Al2O3 [R3m], +2.4% uniaxial strain along [0001], other dimensions held by GLLB-SC → average electron effective mass 0.41 mₑ
RuNiSi4 [R-3m], at 3 GPa by DFT-PBEsol → V/N 14 Å^3/atom
Ba4Y2ScGaSe10 [Cm] by DFT-PBEsol (remark: doubtful) → average electron effective mass 0.44 mₑ
CuAlF4 [Cmmm], at 0.5 GPa by PBE+D3(BJ) → V/N 12 Å^3/atom
PtPdS4, 2D sheet, -3% biaxial strain in its plane by PBE0@PBE → electron affinity 4.6 eV
BN, sheet by LAK → formation energy -1.4 eV/atom
Hf2NbMoN4 [P3m1], +1.6% biaxial strain in the (0001) plane, other dimensions held by DFT-r2SCAN → density of states within about 0.2 eV of the Fermi energy 0.523 states/eV per atom
WRuSi [P-62m] by DFT-PBE → density of states at the Fermi level 1.135 states/eV per atom
2H-tin(IV) sulfide by PET-OMAD-S+D3(BJ) (machine-learned potential) → wavenumber of the lowest-lying optical phonon at the Brillouin zone centre (negative if imaginary) 211.6 cm^-1
wurtzite InSb [P63mc] by WC → modulus of rigidity (Hill average) 19.71 GPa, isotropic Young's modulus in the Voigt–Reuss–Hill (VRH) scheme 51.36 GPa, second-order elastic constant C11 71.84 GPa, second-order elastic constant C12 32.29 GPa, second-order elastic constant C13 24.71 GPa, second-order elastic constant C33 83.53 GPa [observed: InSb (F-43m): shear modulus 23 GPa (isotropic average); InSb (zincblende, F-43m): Young's modulus 61.9 GPa (isotropic polycrystal average)]
LaPtIn [P-62m] by DFT-r2SCAN → theoretical electronic band gap 0.0 eV [observed: band gap 0 eV (a metal, no gap)]
Ga3As2Sb [I-4m2], on the lattice of Al3As2Sb by DFT-PBEsol → second-order elastic constant C44 45.52 GPa, VRH Poisson's ratio 0.255, longitudinal wave velocity of the polycrystalline aggregate 4.546 km/s, isotropic aggregate VS 2.609 km/s, elastic-constant Debye temperature TD 295.4 K
Sr2VReS6 [Fm-3m] by AM05 → density of states within about 0.2 eV of the Fermi energy 0.529 states/eV per atom, near-EF spin polarization 24.96 %, largest atomic spin magnetic moment 0.640 μB
TiMoN [I-4m2], -0.8% biaxial strain in the (001) plane by DFT-r2SCAN → out-of-plane strain normal to (001) 0.826 %
PbRuO4 [Cmmm] by DFT-PBE → theoretical electronic band gap 0.0 eV
magnesium metasilicate [Cm], at 5 GPa by DFT-r2SCAN → maximum distance from Si to its first-shell neighbors 1.835 angstrom, (V − V0)/V0 -7.080 %
CaLaAl2O6 [Fm-3m] by DFT-PBE → VRH Poisson's ratio 0.269, longitudinal wave velocity of the polycrystalline aggregate 7.754 km/s, isotropic aggregate VS 4.356 km/s, elastic-constant Debye temperature TD 652.0 K
MnSnS3 [R3] by DFT-PBE → volumetric mass density 4.246 g/cm3, average nearest-neighbor distance 2.424 angstrom, a-axis length 6.425 angstrom, c lattice constant 17.71 angstrom, average distance from the S site to its 4 nearest neighbors 2.555 angstrom
ScBN2 [P3m1] by DFT-PBE → formation energy -0.7 eV/atom
aluminium phosphide [P63mc], on the lattice of AlAs by DFT (LDA) → average nearest-neighbor distance 2.436 angstrom, average distance from the P site to its 4 nearest neighbors 2.440 angstrom
ordered Sn0.5Si0.5O2 [P2], -4.5% uniaxial strain along [010] by rigid-ion Morse (force field) → E_strain 2.323 meV atom⁻¹, stress along the uniaxial loading direction (positive for tension) -0.965 GPa
Ba2BiSbO6 [C2/m] by HSE06@PBE (remark: doubtful: the step to a band edge, which was taken from another method's bands, may not hold here) → theoretical smallest valence-to-conduction band gap at the same k-point 4.134 eV
ordered Ge0.125Si0.875C [R3m] by DFT-PBEsol → formation energy -0.2 eV/atom
ZnIr [Pm-3m] by PET-OMat-S (machine-learned potential) → longitudinal wave velocity of the polycrystalline aggregate 4.550 km/s, isotropic aggregate VS 2.348 km/s, elastic-constant Debye temperature TD 325.0 K
K4SnS4 [P-43m], -1.5% biaxial strain in the (001) plane by PBEsol+D3(BJ) (remark: doubtful) → hole effective mass (harmonic mean over directions) 3.191 mₑ
trigonal tellurium [P3121] by MS2 (remark: doubtful: the gap is so narrow that the bands may be crossed or inverted) → theoretical smallest valence-to-conduction band gap at the same k-point 0.114 eV [observed: band gap 0.33 eV (298 K)]
SiZr2TiO8 [I-4] by SevenNet-0 (machine-learned potential) → V/N 11 Å^3/atom
TiAs [Fm-3m], on the lattice of ZrAs by DFT (LDA) → compression modulus 63 GPa
Mg2Zn2S3Se [P3m1] by BLYP → V/N 23 Å^3/atom
ScRuZn2 [Fm-3m] by DFT-PBEsol → V/N 15 Å^3/atom
Ba2ZrSnO6 [P4/mmm] by MACE-MPA-0+D3(BJ) (machine-learned potential) → wavenumber of the lowest-lying optical phonon at the Brillouin zone centre (negative if imaginary) 75.34 cm^-1
SbNbTe4 [P-6m2] by PBE+D3(BJ) → density of states within about 0.2 eV of the Fermi energy 0.752 states/eV per atom